DFT results

In experiments on Bi2Te3 (R-3m), the bulk modulus is 37.4 GPa (at room temperature). When rhombohedral Bi2Te3 [R-3m] is calculated with r2SCAN+U+rVV10, the bulk modulus is 29 GPa.

We ran r²SCAN on orthorhombic NaCdAsO4 [Pnma, orthorhombic] and found that its formation energy is -1.65 eV/atom.

When orthorhombic Li-Ca-In compound Li3Ca3In8 [Immm, orthorhombic] is calculated with r2SCAN+rVV10, the mean surface energy of the equilibrium shape is 0.845 J/m², the share of the equilibrium shape on its main form of face is 26 %, the flatness of the equilibrium shape is 1.03, the elongation of the equilibrium shape is 1.06, the sphericity of the equilibrium shape is 0.96 and the formation energy of a 5 nm particle is -0.289 eV per atom.

When Ca4AuCd3 [Pmm2] is calculated with r²SCAN, the density is 5.06 g/cm³, the energy above competing phases is 41 meV/atom, the cohesive energy is 2.32 eV/atom and the states at Fermi level is 0.79 per eV per atom.

When hexagonal Ra5V3O12F [P6_3/m, hexagonal] is calculated with G0W0@r2SCAN, the calculated band gap by G0W0 is 6.59 eV.

We ran GGA-PBEsol on hexagonal Hf3ZrN4 (hafnium zirconium nitride) [P6_3/mmc, hexagonal] and found that its density is 12.31 g/cm³, its energy above competing phases is 18 meV/atom and its states at Fermi level is 0.22 per eV per atom.

When rhombohedral Sc5PTe4 [R-3m, rhombohedral] is calculated with r2SCAN+rVV10, the calculated band gap is 0.00 eV.

We ran r²SCAN on trigonal HfZrO (hafnium zirconium oxide) [P-31m, trigonal] and found that its surface energy of the lowest termination of the easiest face is 1.39 J/m² and its work function of the lowest termination of the easiest face is 4.17 eV.

We ran r²SCAN on tetragonal CdZn15Ge16P32 [I-4, tetragonal] and found that its formation energy is -0.28 eV/atom.

When rhombohedral Mg4VO5 (magnesium vanadium oxide) [R-3m, rhombohedral] is calculated with r2SCAN+rVV10, the volume is 9.3 Å³/atom.

When monoclinic Ba-Sn-Bi compound BaSn2Bi [Cm, monoclinic] is calculated with r²SCAN, the shear modulus is 13 GPa and the Young's modulus is 34 GPa.

When Na3GdI2Br4 [P21/c] is calculated with HSE, the calculated least direct gap is 4.17 eV.